{"formula": "Ca₃IrAl₃Si₂", "case": "slab model of the (10-10) surface, roughly 12 angstroms thick, using the ordered phase's crystallographic axes", "xc": "DFT (PBEsol)", "electronic density of states near the Fermi level (within about 0.2 eV) [states/eV per atom]": 0.613}
{"formula": "La₃PdGa₃Ge₂(10-10) surface", "sg": "P-62m", "case": "18.8 Å thick", "xc": "DFT (PBEsol)", "electronic density of states near the Fermi level (within about 0.2 eV) [states/eV per atom]": 0.502}
{"formula": "CaAg₂Sn", "sg": "Pmmn", "xc": "r2SCAN meta-GGA", "remark": "doubtful: it relaxed to a cell whose proportions differ from the given one's by over 8%", "electronic density of states near the Fermi level (within about 0.2 eV) [states/eV per atom]": 0.227}
{"formula": "AgIn₃(11-20) surface", "sg": "P-6m2", "case": "4.8 Å thick", "xc": "DFT (PBEsol)", "electronic density of states near the Fermi level (within about 0.2 eV) [states/eV per atom]": 0.473}
{"formula": "ScMnGe", "sg": "P4/nmm", "xc": "HSE06 hybrid DFT", "electronic density of states near the Fermi level (within about 0.2 eV) [states/eV per atom]": 0.350, "spin polarization ratio near the Fermi energy [%]": -56.39, "largest on-site spin moment [Bohr magnetons]": 3.837}
{"formula": "Ti₂WAl(110) surface", "sg": "P4/mmm", "case": "4.6 Å thick", "xc": "DFT-LDA", "electronic density of states near the Fermi level (within about 0.2 eV) [states/eV per atom]": 1.271}
{"formula": "B19′ TiPd", "xc": "DFT-LDA", "electronic density of states near the Fermi level (within about 0.2 eV) [states/eV per atom]": 1.094, "mean Fermi speed [10⁵ m/s]": 2.861}
{"formula": "Hf₂ZrC₂N(11-20) surface", "sg": "P3m1", "case": "4.9 Å thick", "xc": "r2SCAN meta-GGA", "electronic density of states near the Fermi level (within about 0.2 eV) [states/eV per atom]": 0.393}
{"formula": "Ir₂B₃(10-10) surface", "sg": "P6₃/mmc", "case": "8.0 Å thick", "xc": "r²SCAN+D3(BJ)-ATM", "electronic density of states near the Fermi level (within about 0.2 eV) [states/eV per atom]": 0.219}
{"formula": "FePt₂", "sg": "P-62m", "xc": "HSE06 hybrid DFT", "electronic density of states near the Fermi level (within about 0.2 eV) [states/eV per atom]": 0.424, "spin polarization ratio near the Fermi energy [%]": -52.65, "largest on-site spin moment [Bohr magnetons]": 3.644}
{"formula": "Sr₂IrGa₂", "sg": "C2/m", "xc": "HSE06 hybrid DFT", "electronic density of states near the Fermi level (within about 0.2 eV) [states/eV per atom]": 0.495}
{"formula": "BaPtPdAl₂(110) surface", "sg": "Cmme", "case": "4.5 Å thick", "xc": "HISS", "remark": "doubtful", "electronic density of states near the Fermi level (within about 0.2 eV) [states/eV per atom]": 0.417}
{"formula": "AgInBi(001) surface", "sg": "Immm", "case": "11.7 Å thick", "xc": "DFT (PBEsol)", "remark": "doubtful", "electronic density of states near the Fermi level (within about 0.2 eV) [states/eV per atom]": 0.581}
{"formula": "ErMn₂Ge₂", "sg": "I4/mmm", "lab value": "ordered moment 7.7 μB (for Er, 4.2 K, neutron powder diffraction)", "xc": "DFT (PBEsol)", "electronic density of states near the Fermi level (within about 0.2 eV) [states/eV per atom]": 1.912, "spin polarization ratio near the Fermi energy [%]": -76.27, "largest on-site spin moment [Bohr magnetons]": 2.494}
{"formula": "AuAg₂(100) surface", "sg": "Immm", "case": "5.7 Å thick", "xc": "MS0", "remark": "doubtful", "electronic density of states near the Fermi level (within about 0.2 eV) [states/eV per atom]": 0.366}
{"formula": "Sc₂Co₃Al", "case": "slab model of the (10-10) surface, slab thickness of about 9 Å, indexed in the ordered cell, Co atoms nearest the surface replaced with Fe", "xc": "HSE06 hybrid DFT", "electronic density of states near the Fermi level (within about 0.2 eV) [states/eV per atom]": 0.361, "spin polarization ratio near the Fermi energy [%]": 37.27, "largest on-site spin moment [Bohr magnetons]": 2.966}
{"formula": "ZrIrSi(100) surface", "sg": "Pnma", "case": "9.8 Å thick", "xc": "HSE06 hybrid DFT", "electronic density of states near the Fermi level (within about 0.2 eV) [states/eV per atom]": 0.316}
{"formula": "La₂Rh₂Au(110) surface", "sg": "Cmmm", "case": "3.8 Å thick", "xc": "r2SCAN meta-GGA", "electronic density of states near the Fermi level (within about 0.2 eV) [states/eV per atom]": 0.653}
{"formula": "TaMo5", "sg": "P-3m1", "xc": "HSE06 hybrid DFT", "electronic density of states near the Fermi level (within about 0.2 eV) [states/eV per atom]": 0.423}
{"formula": "fcc silver(311) surface", "case": "4.9 Å thick", "xc": "mBEEF", "electronic density of states near the Fermi level (within about 0.2 eV) [states/eV per atom]": 0.298}
{"formula": "MnPt5", "sg": "Cmmm", "case": "(010) surface, 11.7 Å film", "xc": "DFT (PBEsol)", "electronic density of states near the Fermi level (within about 0.2 eV) [states/eV per atom]": 1.101, "spin polarization ratio near the Fermi energy [%]": 24.52, "largest on-site spin moment [Bohr magnetons]": 3.690}
{"formula": "Ru4Ni3", "sg": "C2/m", "case": "(100) surface, 8.5 Å film", "xc": "MS-PBEl", "electronic density of states near the Fermi level (within about 0.2 eV) [states/eV per atom]": 1.348}
{"formula": "ZrMnPt2", "sg": "I4/mmm", "case": "(100) surface, 12.0 Å film", "xc": "HSE06 hybrid DFT", "electronic density of states near the Fermi level (within about 0.2 eV) [states/eV per atom]": 0.405, "spin polarization ratio near the Fermi energy [%]": -18.70, "largest on-site spin moment [Bohr magnetons]": 4.696}
{"formula": "RuCo₃Cu(11-20) surface", "sg": "R3m", "case": "7.6 Å thick", "xc": "r2SCAN meta-GGA", "electronic density of states near the Fermi level (within about 0.2 eV) [states/eV per atom]": 0.828, "spin polarization ratio near the Fermi energy [%]": -42.95, "largest on-site spin moment [Bohr magnetons]": 2.020}
{"formula": "Ir₂PdNi(11-20) surface", "sg": "R-3m", "case": "4.0 Å thick", "xc": "r2SCAN meta-GGA", "electronic density of states near the Fermi level (within about 0.2 eV) [states/eV per atom]": 1.644}
{"formula": "Sc₃Sb₂Te", "case": "slab model of the (010) surface, thickness ≈ 12 Å, indexed as {110} in the underlying cubic cell, Nb substituted for the outermost Sb", "xc": "rVV10", "electronic density of states near the Fermi level (within about 0.2 eV) [states/eV per atom]": 1.491}
{"formula": "Ti₅WMn₄(110) surface", "sg": "P4/mmm", "case": "6.3 Å thick", "xc": "r2SCAN meta-GGA", "remark": "doubtful", "electronic density of states near the Fermi level (within about 0.2 eV) [states/eV per atom]": 0.975, "spin polarization ratio near the Fermi energy [%]": -19.81, "largest on-site spin moment [Bohr magnetons]": 3.255}
{"formula": "PtNiAl3", "sg": "P3m1", "case": "(11-20) surface, 8.2 Å film", "xc": "DFT (PBEsol)", "electronic density of states near the Fermi level (within about 0.2 eV) [states/eV per atom]": 0.371}
{"formula": "Ge5Si3C2", "sg": "Imm2", "xc": "HISS", "electronic density of states near the Fermi level (within about 0.2 eV) [states/eV per atom]": 0.036}
{"formula": "Ta₄GaB(101) surface", "sg": "P4/mcc", "case": "9.6 Å thick", "xc": "r2SCAN meta-GGA", "electronic density of states near the Fermi level (within about 0.2 eV) [states/eV per atom]": 0.652}
{"formula": "ScRu₂Bi(110) surface", "sg": "Fm-3m", "case": "9.1 Å thick", "xc": "DFT-LDA", "remark": "doubtful", "electronic density of states near the Fermi level (within about 0.2 eV) [states/eV per atom]": 0.781}
{"formula": "CaCo₂Si₂", "case": "slab model of the (100) surface, about 10 Å thick, with nickel in place of the outermost cobalt", "xc": "HISS", "electronic density of states near the Fermi level (within about 0.2 eV) [states/eV per atom]": 0.271}